Simulation summary

Within MACE-MPA-0 (machine-learned potential), monoclinic Cs4 O4 Sn1 (C2/m, No. 12) (remark: doubtful: it relaxed to a cell whose proportions differ from the given one's by over 8%) is found to have an isotropic shear modulus μ (Hill approximation) of 4.04 GPa, an E_Hill of 11.19 GPa, a νH of 0.385, an aggregate compressional wave velocity VP of 2.175 km/s, a polycrystalline shear wave velocity of 0.940 km/s and a ΘD (elastic) of 103.1 K.
Within GGA-PBEsol, orthorhombic La1 Pb2 Pd1 (Cmcm, No. 63) (lattice fixed to that of LaPdSn2) is found to have an electronic density of states near the Fermi level (within about 0.2 eV) of 0.462 states/eV per atom.
gamma-Nb4N3 (I4/mmm) (-1.5% uniaxial strain along [110]) was studied in r²SCAN, where its average Poisson strain equals 0.424 %.
Within GGA-PBEsol, Ba2HgP2 (Cmc21) is found to have an electron effective mass m* of 0.16 m₀.
Within SevenNet-l3i5 (machine-learned potential), tetragonal Ag1 Al5 Cu1 Pt1 (P4mm, No. 99) (+0.75% axial strain in the [001] direction) is found to have a volume of 15 A^3/atom.
Within DFT-LDA, In3BP2As2 (Cmm2) is found to have a calculated minimum direct band gap of 0.325 eV.
Within GGA-PBEsol, cubic Ba2 Ir1 O6 Sr1 (Fm-3m, No. 225) (remark: doubtful: a missing or small moment may come from starting with too little spin, or none) is found to have a magnetization M of 0.0 Bohr magnetons per atom.
Within rVV10, trigonal Hf2 S5 Te1 V1 (P3m1, No. 156) is found to have a volume of 22 A^3/atom.
Within PET-MAD-S 1.6 (machine-learned potential), monoclinic Ge4 Pd3 Ru1 (Pm, No. 6) (+3% isotropic strain within the (001) plane) is found to have a volume of 16 A^3/atom.
Within SevenNet-0 (machine-learned potential), Co3GaAl2 (I4/mmm) (I4/mmm order with 67% unlike pairs) is found to have a bulk elastic modulus of 188 GPa.
Within GGA-PBEsol, tetragonal Au1 Co1 Cu1 Ni2 (P4mm, No. 99) (-1.6% isotropic strain within the (001) plane) is found to have a unit-cell edge length a of 2.607 angstrom, a c of 17.52 angstrom, a mass per unit volume of 12.19 g cm⁻³, a nearest-neighbor distance averaged over all atoms of 2.475 angstrom, a min. Au–1NN distance of 2.607 angstrom and a longest Au bond length in the first coordination shell of 2.721 angstrom.
tetragonal Ge1 Pt1 Si1 Zr2 (I4/m, No. 87) was studied in GGA-PBEsol, where its lowest zone-center optical phonon frequency (negative if imaginary) equals 66.76 1/cm.
Within r²SCAN, orthorhombic beryllium silicon nitride (-1.5% biaxial (010) strain at constant perpendicular cell length) is found to have a mh* (harmonic average over directions) of 0.758 m₀, an energy difference ΔE with respect to the unstrained lattice of 7.771 meV atom⁻¹ and a half-trace of the in-plane stress tensor (compression negative) of -9.668 GPa.
Within r2SCAN+D3(BJ), orthorhombic Cl6 N1 S2 Sb1 (Immm, No. 71) is found to have a volume of 25 A^3/atom. Measurements on Cl6 N1 S2 Sb1 (Immm) find a volume of 26.22 Å³/atom (diffraction).
orthorhombic Mo1 Nb1 W3 (Fmm2, No. 42) (at a pressure of 6 GPa) was studied in r²SCAN, where its longest Mo bond length in the first coordination shell equals 2.741 angstrom and its ΔV/V equals -2.035 %.
Within HSE, monoclinic Br5 Fe1 Li2 (Cm, No. 8) is found to have a calculated energy gap of 2.3 eV.
Within r2SCANh, tetragonal N4 Pb2 Ti1 Zr1 (P4mm, No. 99) is found to have a calculated energy gap of 1.3 eV.
Within r2SCAN+D3(BJ), PH4Br (P4/nmm) is found to have an electron effective mass m* of 0.46 m₀.
Within r²SCAN, rutile-type iridium dioxide is found to have a volume of 11 A^3/atom. As measured, it has a volume of 10.68 Å³/atom (diffraction).
triclinic Hf1 Pb1 Rb2 Se4 (P-1, No. 2) (P-1-type ordering) was studied in GGA-PBEsol, where its electron effective mass m* equals 1.16 m₀.
Within GGA-PBEsol, tetragonal Cu1 Fe2 In1 Te4 (I-42m, No. 121) is found to have a volume of 27 A^3/atom.
orthorhombic Ca1 Cd3 O4 (Cmmm, No. 65) (+1% biaxial (001) strain at constant perpendicular cell length) was studied in WC (remark: doubtful: the gap is so narrow that the bands may be crossed or inverted), where its calculated minimum direct band gap equals 0.109 eV.
Ca2GaTe4 (P21/m) was studied in PET-OMAD-S (machine-learned potential), where its isotropic shear modulus μ (Hill approximation) equals 15.14 GPa, its E_Hill equals 39.16 GPa, its νH equals 0.293, its aggregate compressional wave velocity VP equals 3.119 km/s, its polycrystalline shear wave velocity equals 1.688 km/s and its ΘD (elastic) equals 181.6 K.
Within r²SCAN, orthorhombic Hf3 Si4 Ta3 (Amm2, No. 38) (-1% axial strain in the [100] direction) is found to have a volume of 17 A^3/atom.